First-principles data

Task: estimate the DFT-PBEsol result for cubic LiAgO (space group F-43m) (remark: doubtful: the cell is unstable against strain in DFT).
Answer: elastic constant C11 134.2 GPa, elastic constant C12 61.27 GPa and elastic constant C44 -413.2 GPa

Q: What does DFT (r2SCAN) give for trigonal BaBi2O6 (space group P-31m)?
A: The density is 6.853 g/cm³, the mean distance to the nearest neighbour is 2.188 Å, the lattice constant a is 5.619 Å, the lattice constant c is 5.771 Å and the mean distance from Bi to its 6 nearest neighbours is 2.121 Å.
Experimentally, it has a = 5.576, c = 5.789 Å (powder XRD).